tetragonal hafnium(IV) oxide, -3% biaxial strain in the (001) plane by PBEsol -> lattice constant a 3.446 Å, lattice constant c 5.210 Å
2H-tantalum disulphide by PBE+D3(BJ) -> density of states within about 0.2 eV of the Fermi level 0.738 states/eV per atom
ordered Hg0.4Zn0.6S0.4Se0.6 (space group Cm), Al-for-Hg substitution (next to 3 S and 1 Se), site fraction 1/6 by SCAN (remark: doubtful: the moment doesn't fit the electron count, so bands are partly filled on this k-mesh) -> net spin moment of the cell 0.670 μB, largest spin moment on one atom 0.069 μB
beta-Cu2HgI4 (space group I-42m), (101) surface, 16.7 Å film by PBE -> surface energy 0.1 J/m2
ordered Si1.5Ge0.5C (space group Pmm2), neutral Si monovacancy (site 3 of 4), vs. pure elements, 24 atoms/cell by MACE-MPA-0 (machine-learned potential) -> defect formation energy 0.7 eV
θ-aluminum(III) oxide, (100) face, 17.4 Å thick film by LDA -> electron affinity 2.5 eV; vs measured: Al2O3 (amorphous): electron affinity = 3 eV
ordered Hf0.5Zr0.5C (space group R-3m), F-for-C substitution, F doping level: 12.5% by PBE -> density of states within about 0.4 eV of the Fermi level 0.248 states/eV per atom
Al6Cu2Ru (space group P-3m1), (10-10) face, 7.1 Å thick film by PBE -> work function 4.3 eV
ordered Ge1.5Si1.5N4 (space group P-6), neutral Ge antisite on the Si site, vs. pure elements, 28 atoms/cell by PBEsol -> defect formation energy 2.5 eV
L12 AgAu3 (space group Pm-3m), (111) face, 9.4 Å thick film by r²SCAN -> surface energy 0.9 J/m2
NbTaScLuO8 (space group P2) by SevenNet-0 (machine-learned potential) -> shear modulus (Hill average) 55.76 GPa, Young's modulus (Hill average) 149.0 GPa, highest zone-centre vibration of the computed cell 778.1 cm⁻¹, energy of mixing from Lu2TaNbO8 and Sc2TaNbO8 in the P2 structure 3.280 meV/atom, Poisson's ratio (Hill average) 0.336, longitudinal speed of sound in a polycrystal 5.702 km/s
Na3Bi, (10-10) film, about 9 Å thick, with Li for the outermost Na by PBEsol -> ionization energy 3.4 eV
AlB3N2As2 (space group Imm2) by PET-OMat-S (machine-learned potential) (remark: doubtful: it relaxed to a cell whose proportions differ from the given one's by over 8%) -> highest zone-centre vibration of the computed cell 1233 cm⁻¹
Ta4Si3C (space group Pm-3m) by PBE -> energy of formation 0.1 eV/atom
lithium gallium diselenide (LiGaSe2) (space group I-42d), (110) face, 10.4 Å thick film by HSE06@PBE -> theoretical smallest direct gap 3.320 eV; vs measured: bulk LiGaSe2 (I-42d): band gap = 3.4 eV (powder, optical band gap)
NiClI (space group R3m) by optB88-vdW -> largest spin moment on one atom 1.341 μB